Calculated properties

## hexagonal MgB$_{2}$, Ru replacing Mg, substitution level 1/18
PET-OMAD-S (machine-learned potential) results
substitution energy: -0.7 eV

## AuCaSrN (Cmcm)
SCAN results
remark: doubtful: it includes the strain energy of another functional's geometry
E$_{f}$: -0.9 eV/atom

## Zn$_{3}$BeTe$_{4}$ (I-42m)
DFT (r2SCAN) results
E$_{f}$: -0.5 eV/atom

## SrTeO$_{3}$ (P2$_{1}$/c), Se replacing Te, substitution level 1/8
hybrid DFT (HSE06) results
calculated largest spacing between adjacent energy levels near the Fermi level: 5.161 eV
calculated E$_{gap}$ (HOMO-LUMO): 5.161 eV

## LaY4As5 (C2/m), (110) surface, 7.8 Å film
DFT (r2SCAN) results
calculated E$_{g}$^dir: 0.740 eV

## C15 Ru$_{2}$Pu, Mn replacing Ru, substitution level 1/16
DFT-PBEsol results
unit-cell edge length a: 7.379 Å
doped-site bond distance d$_{avg}$, averaged over the 6 nearest neighbours: 2.485 Å
volume change per atom: -0.777 %

## ZnSn$_{2}$O$_{3}$ (Pmn2$_{1}$), 2D form, 2 monolayers
rVV10 results
harmonic average of the effective mass of holes over crystal directions: 1.862 m_e

## (11-20) Ga$_{2}$PdSr surface (R-3m), 6.5 Å thick film
DFT (r2SCAN) results
electronic DOS in a window of about ±0.2 eV centered on the Fermi energy: 0.790 states/eV per atom

## AlCl3 (R-3), sheet, 2 layers
rev-vdW-DF2 results
ionisation energy: 8.1 eV

## Cd$_{2}$BaLi$_{2}$Ge$_{2}$ (R-3m), Ga replacing Ge, substitution level 1/8
DFT-PBEsol results
electronic DOS in a window of about ±0.4 eV centered on the Fermi energy: 0.316 states/eV per atom

## (010) TaYN$_{2}$ surface (Pnma), 6.4 Å thick film
r2SCAN+SOC results
electronic DOS in a window of about ±0.2 eV centered on the Fermi energy: 0.450 states/eV per atom

## (100) SnAu$_{2}$SrS$_{4}$ surface (I222), 16.2 Å thick film
vdW-DF2 results
ionisation energy: 6.0 eV

## post-perovskite IrCaO$_{3}$
DFT (r2SCAN) results
remark: doubtful
net magnetic moment μ: 0.2 μ_B/atom
measured: saturation moment per atom = 0.008 μB (polycrystal, 5 K, SQUID magnetometry)

## Sc2Pd2Pb (P4/mbm)
hybrid DFT (HSE06) results
volume per atom: 20 Å^3/atom

## (110) NiPt$_{2}$Co surface (Pmm2), 4.3 Å thick film
r2SCAN+rVV10 results
electronic DOS in a window of about ±0.2 eV centered on the Fermi energy: 0.972 states/eV per atom
spin polarization near the Fermi level: -60.45 %
largest local spin magnetic moment μ$_{spin}$: 2.298 μB

## (10-10) In$_{2}$AuLa$_{3}$Mg$_{3}$ surface (P-62m), 13.3 Å thick film
DFT (r2SCAN) results
electronic DOS in a window of about ±0.2 eV centered on the Fermi energy: 1.039 states/eV per atom

## YCu4 (I4/mmm), (001) surface, 8.9 Å film
hybrid DFT (HSE06) results
calculated band gap: 0.0 eV

## Ni$_{2}$Co$_{2}$Fe (R-3m)
MEAM (force field) results
remark: without LO-TO splitting
highest phonon wavenumber at q = 0 (without LO–TO splitting): 288 1/cm

## MoTa$_{2}$Se$_{4}$Te$_{2}$ (P3m1), neutral vacancy on the Se sublattice (site 1 of 4), pure-element reservoirs, 36-atom supercell
rev-vdW-DF2 results
remark: doubtful: it includes the strain energy of another functional's geometry
energy of formation: 2.6 eV

## Sr$_{2}$Ag$_{2}$PBi (P3m1), neutral antisite Ag on the Bi sublattice, pure-element reservoirs, 24-atom supercell
OFR2 results
remark: doubtful: it includes the strain energy of another functional's geometry
energy of formation: 1.7 eV

## Ir$_{4}$YCa (F-43m)
DFT (LDA) results
electronic DOS in a window of about ±0.4 eV centered on the Fermi energy: 0.816 states/eV per atom

## (100) SnGe$_{4}$C surface (I-4m2), H-terminated 7.6 Å slab
DFT (r2SCAN) results
electronic DOS in a window of about ±0.2 eV centered on the Fermi energy: 0.038 states/eV per atom
γ (relative to bulk and molecular H$_{2}$): -0.238 J/m²

## Fe2Al3Si (Fd-3m), Pt substituting for Fe, 1 in 8
MACE-MPA-0 (machine-learned potential) results
substitution energy: -0.6 eV

## AgRbBr$_{3}$ (I4/m)
PET-OMat-S (machine-learned potential) results
E$_{f}$: -1.0 eV/atom